DFT results

We ran r2SCAN on kyawthuite (bismuth antimonate) in C2/c, No. 15 (remark: without LO-TO splitting) and found that its highest optical phonon frequency at Γ is 774 cm^-1. In experiments on it, the highest zone-centre phonon is 783 cm⁻¹ (powder, Raman).

When Cs2NiP2 in Cmcm is calculated with r2SCAN+rVV10 (remark: without LO-TO splitting), the highest optical phonon frequency at Γ is 505 cm^-1.

We ran r2SCAN+rVV10 on rhombohedral rubidium tin bromide in R3c, No. 161 (remark: without LO-TO splitting) and found that its highest optical phonon frequency at Γ is 177 cm^-1.

We ran r2SCAN+rVV10 on cubic LiTl$_{2}$LaCl$_{6}$ in Fm$\bar{3}$m, No. 225 (remark: without LO-TO splitting) and found that its highest optical phonon frequency at Γ is 304 cm^-1.

When rhombohedral BaSrNCl in R3m, No. 160 is calculated with r2SCAN+rVV10 (remark: without LO-TO splitting), the highest optical phonon frequency at Γ is 389 cm^-1.

We ran r2SCAN on KNa2B3O6 in Cc (remark: without LO-TO splitting) and found that its highest optical phonon frequency at Γ is 1566 cm^-1.

When tetragonal LiBiCl$_{4}$ in I4$_{1}$/a, No. 88 is calculated with r2SCAN+rVV10 (remark: without LO-TO splitting), the highest optical phonon frequency at Γ is 353 cm^-1.

We ran r2SCAN on rhombohedral NaNi$_{2}$S$_{3}$ in R$\bar{3}$m, No. 166 (remark: without LO-TO splitting) and found that its highest optical phonon frequency at Γ is 387 cm^-1.